compound, symmetry, system, method, remark, result, expt.
BiFeO3, R3m, at 8 GPa, r²SCAN, -, magnetic moment 0.75 μB per atom, "BiFeO3 (perovskite): saturation moment per atom = 0.01 μB (in a saturating field, 5 K, weak ferromagnetism of canted antiferromagnet, epitaxial film, SQUID magnetometry)"
SiSb2O7, P63/m, -, MACE-MPA-0 (machine-learned potential), -, volume 15.0 Å³ per atom, -
antifluorite Na₂Te, -, -, GGA-PBE, -, volume 32.8 Å³ per atom, volume = 32.42 Å³/atom (diffraction)
Zr2NbO6, P-3m1, "+3% biaxial strain in the (0001) plane, other dimensions held", PET-OMAD-S (machine-learned potential), -, "energy relative to the unstrained cell 30.25 meV/atom; mean in-plane stress, positive in tension 14.28 GPa", -
hexagonal PdWGe, P6̄2m, -, PET-OMAD-S (machine-learned potential), -, formation energy 0.04 eV per atom, -
orthorhombic TiSi, Cmmm, -1% uniaxial strain along [100], rSCAN, -, density of states within about 0.2 eV of the Fermi level 0.536 states/eV per atom, -
cubic Pd₂Ca, Fd3̄m, on the lattice of BaPd2, PET-OMat-S (machine-learned potential), -, lowest optical phonon at the zone centre (negative if imaginary) 65.56 cm⁻¹, -
rhombohedral Ti₂CN, R3̄m, -3% biaxial strain in the (0001) plane, GGA-PBE, -, "density of states within about 0.2 eV of the Fermi level 0.315 states/eV per atom; energy relative to the unstrained cell 33.12 meV/atom; mean in-plane stress, positive in tension -18.67 GPa", -
monoclinic Mg₃HgS₃Te, Cm, -, vdW-DF-cx, -, calculated band gap 0.99 eV, -
tetragonal Ag₂Lu, I4/mmm, -, GGA-PBE, -, density 10.45 g/cm³; mean distance to the nearest neighbour 3.009 Å; lattice constant a 3.680 Å; lattice constant c 9.174 Å; mean distance from the Lu site to its 10 nearest neighbours 3.030 Å, "a = 3.628, c = 9.113 Å (MoSi2 type)"
rhombohedral Al₂PSb, R3m, at 2 GPa, LDA, -, volume 23.3 Å³ per atom, -
rhombohedral Ru₄Ge₃Si, R3, -, r²SCAN, -, formation energy -0.36 eV per atom, -
cubic NiRuSi, F4̄3m, -, GGA-PBEsol, -, elastic constant C11 224.8 GPa; elastic constant C12 206.4 GPa; elastic constant C44 -3.52 GPa, -
body-centered cubic W, -, -3% biaxial strain in the (001) plane, GGA-PBE, -, density 19.65 g/cm³; mean distance to the nearest neighbour 2.724 Å; shortest distance from W to its first shell of neighbours 2.724 Å; longest distance from W to its first shell of neighbours 2.724 Å; strain normal to the (001) plane 2.542 %, unstrained W (Im-3m): density = 19.3 g/cm³ (bulk)
rhombohedral Cu₃AgO₂, R3̄m, -, GGA-PBEsol, doubtful, lattice constant c 9.113 Å, -
TiSiC2, P3m1, +1.5% biaxial strain in the (0001) plane, GGA-PBEsol, -, static dielectric constant 19.6, -